First-principles data

Within PBE0, Zn4Sb3PI4 (space group Cm) (remark: doubtful: it includes the strain energy of another functional's geometry) is found to have an energy of mixing from ZnSbI and ZnPI in the Cmcm structure of -0.069 meV/atom.

Within DFT-r2SCAN, CuLi5O4(100) (space group C2/m) (8.9-Å-thick slab) is found to have a surface energy of 1.6 J/m2.

Within DFT-HSE06, Sc2S2Se(100) (space group Immm) (11.1-Å-thick slab) is found to have a surface energy of 1.0 J/m2.

BiPd4Pt4(100) (space group I4/mmm) (4.2-Å-thick slab) was studied in MACE-MPA-0 (machine-learned potential), where its surface energy equals 1.6 J/m2.

Within DFT-PBEsol, Ga4V2Sc(101) (space group I4/mmm) (8.0-Å-thick slab) is found to have a density of states within about 0.2 eV of the Fermi level of 0.833 states/eV per atom.

Within DFT-r2SCAN, N substituting for O (next to 2 V) in K2CoV2O7 (space group P-421m) (1 in 14) is found to have a net spin moment of the cell of 7 μB and a largest spin moment on one atom of 2.703 μB.

As measured, GaP0.6As0.4 (alloy, F-43m) has a band gap of 2.1 eV (300 K). ordered GaP0.6As0.4 (space group Cm) was studied in DFT-HSE06, where its theoretical widest gap near the Fermi level equals 2.067 eV and its theoretical gap between filled and empty levels equals 2.067 eV.

Within DFT-r2SCAN, CuIn6Sb2 (space group P-62m) is found to have a formation energy of 0.0 eV/atom.

Within DFT-r2SCAN, RuNbTa2(110) (space group Fm-3m) (6.8-Å-thick slab) is found to have a work function of 4.6 eV.

Within DFT-r2SCAN, Al3P2Sb(010) (space group Imm2) (12.1-Å-thick slab) is found to have an electron affinity of 4.3 eV.

Within DFT-r2SCAN, a neutral missing Ti atom (site 1 of 2) in Ti6C5O (space group C2/m) (calculated in a cell of 36 atoms) is found to have a density of states within about 0.4 eV of the Fermi level of 0.205 states/eV per atom.

Sc4C2SSe(11-20) (space group P-6m2) (8.6-Å-thick slab) was studied in DFT-r2SCAN, where its mean distance to the nearest neighbour equals 2.301 Å, its distance between the film's outermost nuclei equals 8.075 Å and its shortest distance between two atoms equals 2.142 Å.

Within DFT-HSE06, a neutral missing F atom in FeSr2O3F (space group I4mm) (calculated in a cell of 28 atoms) is found to have a theoretical widest gap near the Fermi level of 2.201 eV, a theoretical gap between filled and empty levels of 2.201 eV, a net spin moment of the cell of 1 μB and a largest spin moment on one atom of 3.987 μB.

A neutral missing Al atom in Al2Fe7 (space group P-3m1) (calculated in a cell of 36 atoms) was studied in DFT-PBEsol, where its density of states within about 0.4 eV of the Fermi level equals 0.885 states/eV per atom, its spin polarisation near the Fermi level equals -3.01 %, its net spin moment of the cell equals 57.24 μB and its largest spin moment on one atom equals 2.373 μB.

Within DFT-PBEsol, Al4RhLa2Ge2 (space group I4/mmm) is found to have an elastic constant C33 of 182.9 GPa, an elastic constant C44 of 48.55 GPa, a Poisson's ratio (Hill average) of 0.236, a longitudinal speed of sound in a polycrystal of 5.298 km/s, a transverse speed of sound in a polycrystal of 3.114 km/s and an elastic Debye temperature of 376.1 K.

Within DFT-HSE06, the (001) surface of Y2C (space group Fd-3m) (5.1 Å film) (remark: doubtful) is found to have an electron affinity of 2.7 eV.

The (11-20) surface of Hf4InC2Sb (space group P-6m2) (8.3 Å film) was studied in DFT (LDA) (remark: doubtful), where its density of states within about 0.2 eV of the Fermi level equals 0.533 states/eV per atom.

Within HISS, PbSn3ZnNi2 (space group Cm) is found to have a theoretical band gap of 0.0 eV.

Within HSEsol, a neutral missing Ca atom (8-fold site) in Pt4YCa3 (space group I4/mmm) (calculated in a cell of 32 atoms) is found to have a density of states within about 0.4 eV of the Fermi level of 0.209 states/eV per atom.

Within DFT-HSE06, neutral interstitial C in Co2BaB2 (space group I4/mmm) (calculated in a cell of 25 atoms) is found to have a density of states within about 0.4 eV of the Fermi level of 0.267 states/eV per atom.

Within mBJ, HfMg2O4 (space group C2/m) is found to have a theoretical band gap of 6.1 eV.

Within DFT-r2SCAN, NiCoTaSi3(11-20) (space group R3m) (3.9-Å-thick slab) is found to have a work function of 4.5 eV.

Ga3Co2RhZr3(10-10) (space group P-62m) (18.0-Å-thick slab) was studied in DFT-PBEsol, where its density of states within about 0.2 eV of the Fermi level equals 0.725 states/eV per atom.

Within LDA+U, the (0001) face of PuCl3 (plutonium trichloride) (space group P63/m) (8.3-Å-thick slab) (remark: doubtful) is found to have a density of states within about 0.2 eV of the Fermi level of 0.664 states/eV per atom and a spin polarisation near the Fermi level of 100 %.

The (100) surface of LaIrAuGa2 (space group P4/nmm) (4.3 Å film) was studied in v2-sregTM, where its work function equals 3.2 eV.

Within DFT-HSE06, a (10-10) film of ZrAuIn (about 12 Å thick (on the ordered crystal's own axes), with Cu for the outermost Au) is found to have a magnetic moment of 0.1 μB/atom.

Within DFT (LDA), Bi2LaSb2(110) (space group Cmcm) (8.8-Å-thick slab) (remark: doubtful: it includes the strain energy of another functional's geometry) is found to have a surface energy of 0.6 J/m2.

Neutral S on the Sn site (site 2 of 2) in Sn2Nb2S7Se (space group P3m1) (calculated in a cell of 36 atoms) was studied in vdW-DF2, where its density of states within about 0.4 eV of the Fermi level equals 0.358 states/eV per atom.

Within MS-PBEl, BiCu3Se4(110) (space group Pmn21) (10.4-Å-thick slab) is found to have a work function of 4.9 eV.

Within SCAN+rVV10, a neutral Cd vacancy (site 7 of 7) in Cd7Se5Te2 (space group R3m) (42-atom cell, from the pure elements) (remark: doubtful: it includes the strain energy of another functional's geometry) is found to have a formation energy of 3.3 eV.

A neutral missing Rb atom (17-fold site) in Hg19Rb5 (space group I4/m) (Rb-rich limit, 24-atom supercell) was studied in DFT-r2SCAN, where its formation energy equals 1.6 eV.

The (11-20) surface of Pb2SnSTe2 (space group P-3m1) (8.8 Å film) was studied in SG4, where its electron affinity equals 3.5 eV.